According to r2SCAN, Fe4Ge(101) (space group I4/m, #87) has a workfunction of 3.80 eV. According to an optimally tuned hybrid (PBE-based, with a spin-orbit correction), tetragonal TlReO4 has an excess of the minimum direct energy gap over Eg as predicted by the optimally tuned hybrid of 0.06 eV. According to r2SCAN, Fe5Al6 (space group I4/mmm) has an a* − b* of -1.3. According to r2SCAN, bixbyite In2O3 (space group Ia-3) has a volume of 13.1 Å³ per atom. When In2O3 (Ia-3) is measured, the volume is 12.94 Å³/atom (diffraction). According to r2SCAN+U, Li4Mn3Fe(BO3)4 (space group P1, #1) has a magnetic moment of 0.00 μB per atom. At the r2SCAN level, TbMn6Sn4Ge2 (space group P6/mmm, #191) (remark: 4f levels left out) shows a theoretical bandgap of 0.00 eV. At the DD-RSH-CAM with spin-orbit coupling level, Ca4Al6O12Te (space group I-43m, #217) shows a theoretical excess of the smallest direct bandgap over the fundamental bandgap at the DD-RSH-CAM level of 0.00 eV. At the r2SCAN level, Ti3Nb2C4 (space group C2/m, #12) shows a bulk elastic modulus of 223 GPa. According to r2SCAN, In7Te10(11-20) (space group R32, #155) has a surface energy σ of 0.19 J m⁻². At the r2SCAN+U level, Cu2Mn(AsO4)2 (space group P-1, #2) shows a bulk elastic modulus of 99 GPa. At the r2SCAN level, TiPtZn2 (space group Fm-3m, #225) shows a formation energy of -0.52 eV/atom. According to r2SCAN, Sc2In2Se (space group R-3m, #166) has an a* − b* of -2.6.